InTe (Fm-3m), -1.2% biaxial strain in the (111) plane by DFT-LDA => volume 28 Å³ per atom; vs observed: unstrained InTe (Fm-3m): volume 29.22 Å³/atom (diffraction)
NiAuPb2 (#164) by OFR2 => computed band gap 0.0 eV
FrYTe2 (#194) by PET-MAD-S 1.6 (machine-learned potential) => shear modulus (Hill average) 15.22 GPa, Young's modulus (Hill average) 38.40 GPa, elastic constant C11 45.27 GPa, elastic constant C12 14.26 GPa, elastic constant C13 17.13 GPa, elastic constant C33 55.73 GPa
FeCu4S4 (I-42m), +2% uniaxial strain along [001] by HSE => computed band gap 0.0 eV
Ir2Si (#225) by HSE (remark: without LO-TO splitting) => highest zone-center phonon 386 cm⁻¹
B2NP (#26), -1.2% equibiaxial strain in (100) by DD-r2SCANH => computed smallest direct gap 1.725 eV
Ta8Co3C (P422) by OFR2 (remark: doubtful: it includes the strain energy of another functional's geometry) => formation energy -0.2 eV per atom
MgPtPdGe (#47) by GGA-PBEsol => lowest optical phonon at the zone centre (negative if imaginary) 63.53 cm⁻¹
lanthanum diselenide (#71), +2.25% equibiaxial strain in (010) by vdW-DF3-opt2 => volume 30 Å³ per atom
Ta3AgAu (#107) by EAM (force field) (remark: doubtful: it relaxed to a cell whose proportions differ from the given one's by over 8%) => volume 18 Å³ per atom
LaY4 (I4/m) by PET-OMAD-S (machine-learned potential) => lowest optical phonon at the zone centre (negative if imaginary) 51.79 cm⁻¹
Ti2Al3 (#43) by GGA-PBEsol => phonon-limited resistivity at 300 K 32 μΩ cm
Ta2ZnAl (Amm2) by BEEF-vdW => density of states within about 0.2 eV of the Fermi level 0.489 states/eV per atom, mean Fermi velocity 3.731 10⁵ m/s
SrBeSbH (#156), uniaxial strain ∥ [0001]: +3%, transverse dimensions constant by r²SCAN => energy relative to the unstrained cell 4.324 meV/atom, uniaxial stress, positive in tension 2.380 GPa
Ti5Cu (#65) by PET-OMAD-S (machine-learned potential) (remark: doubtful: it relaxed to a cell whose proportions differ from the given one's by over 8%; without LO-TO splitting) => highest zone-center phonon 276 cm⁻¹
hexagonal barium bromide, -1.5% uniaxial deformation along [1-100] by PET-OMat-S+D3(BJ) (machine-learned potential) => volume 34 Å³ per atom; vs observed: unstrained BaBr2 (Pnma): volume 33.90 Å³/atom (diffraction)